trigonal Mg<sub>2</sub>Ga<sub>2</sub>S<sub>2</sub>Se<sub>3</sub> (space group P-3m1, No. 164); rVV10 (remark: doubtful: the gap is so narrow that the bands may be inverted); directional harmonic mean hole mass ⟨1/m<sub>h</sub>*⟩⁻¹ 0.413 m_0
InAl2AsBi2 (space group P3m1); DFT (PBEsol); K<sub>0</sub> 46 GPa
rhombohedral LaAgNiZn intermetallic (space group R3m, No. 160); PBEsol+DMFT; long-time d-shell moment in the paramagnet (maximum over sites) 0.069 Bohr magnetons; largest instantaneous d-shell magnetic moment 0.956 Bohr magnetons; quasiparticle mass enhancement factor m*/m<sub>b</sub> 1.133
cubic calcium zirconium selenide (Ca<sub>6</sub>ZrSe<sub>8</sub>) (space group Fm-3m, No. 225), +2.4% biaxial strain in (111), no Poisson relaxation; HISS; calculated bandgap 3.0 eV
1T-TaS<sub>2</sub>, biaxially strained by +2.4% in the (0001) plane; r2SCAN+D3(BJ); lowest Γ-point phonon frequency excluding acoustic modes (imaginary reported as negative) 199.6 1/cm
monoclinic Ge<sub>3</sub>S<sub>5</sub>Se (space group Cm, No. 8), biaxially strained by +1% in the (001) plane; SCAN+rVV10; average volume per atom 21 Å³ per atom
CsKRb2Mg4Bi4 (space group I4mm); AM05; heat of formation -0.4 eV per atom
tetragonal ordered CoPt<sub>4</sub>Zn<sub>0.5</sub>Cd<sub>0.5</sub> (space group I4/mmm, No. 139), at 5 GPa; DFT (r2SCAN); calculated bandgap 0.0 eV
wurtzite MgTe; PBEsol+D3(BJ); average volume per atom 33 Å³ per atom; vs lab value: volume 32.42 Å³/atom (diffraction)
BeAg2I4 (space group I-42m, tetragonal); DFT (PBEsol) (remark: without LO-TO splitting); top zone-centre optical mode 437 1/cm
cubic lanthanum iron fluoride (LaFeF<sub>6</sub>) (space group Fm-3m, No. 225), biaxially strained by -0.8% in the (110) plane; hybrid DFT (HSE06); average volume per atom 19 Å³ per atom
InAlPSb (space group R3m); hybrid DFT (HSE06); calculated bandgap 0.3 eV
orthorhombic PtNO<sub>2</sub>F<sub>6</sub> (space group Cmmm, No. 65), at 1 GPa; rVV10; calculated bandgap 0.0 eV
tetragonal Ag<sub>2</sub>CuSiS<sub>4</sub> (space group I-4, No. 82); vdW-DF3-opt2; calculated bandgap 0.0 eV
trigonal CsBaSbBr<sub>6</sub> (space group P312, No. 149); hybrid DFT (HSE06); calculated smallest valence-to-conduction band gap at the same k-point 3.934 eV
tetragonal Ru<sub>2</sub>Pt<sub>3</sub>Ag intermetallic (space group P4/mmm, No. 123); MS2 (remark: doubtful: it includes the strain energy of another functional's geometry); heat of formation 0.0 eV per atom
RbK2OCl (space group P4/mbm, tetragonal); SevenNet-l3i5 (machine-learned potential); heat of formation -1.4 eV per atom
monoclinic yttrium indium oxide (YInO<sub>3</sub>) (space group Cm, No. 8); DFT (PBEsol); static dielectric constant ε<sub>0</sub> 22; vs lab value: YInO3 (P63cm): static permittivity 10 (295 K, impedance spectroscopy)
C54 RuAl<sub>2</sub>, -0.75% [010] uniaxial strain; hybrid DFT (HSE06); lowest Γ-point phonon frequency excluding acoustic modes (imaginary reported as negative) 133.7 1/cm
trigonal tantalum niobium carbide (Ta<sub>2</sub>Nb<sub>4</sub>C<sub>3</sub>) (space group P3m1, No. 156); SevenNet-0 (machine-learned potential); average volume per atom 14 Å³ per atom
tetragonal niobium nickel aluminum germanide (Nb<sub>2</sub>Ni<sub>4</sub>Al<sub>3</sub>Ge<sub>3</sub>) (space group I4/mmm, No. 139), at 20 GPa; DFT (r2SCAN); lattice parameter along the a axis 3.912 Å; c-axis lattice parameter 19.09 Å; mass density 8.175 g/cm^3; mean nearest-neighbor separation 2.463 Å; minimum first-shell distance around Nb 2.748 Å; first-shell Nb bond distance (max.) 2.784 Å
Cu4Zn2Si2Se5S3 (space group P1), +2.25% shear strain between [001] and [100]; GW (G₀W₀@HSE06); calculated bandgap 2.2 eV
rhombohedral ordered Cd<sub>0.75</sub>Zn<sub>0.25</sub>Te (space group R3m, No. 160); BLYP (remark: doubtful: it includes the strain energy of another functional's geometry); heat of formation -0.5 eV per atom
MgCdZn2Te4 (space group P3m1); DFT (r2SCAN) (remark: without LO-TO splitting); top zone-centre optical mode 275 1/cm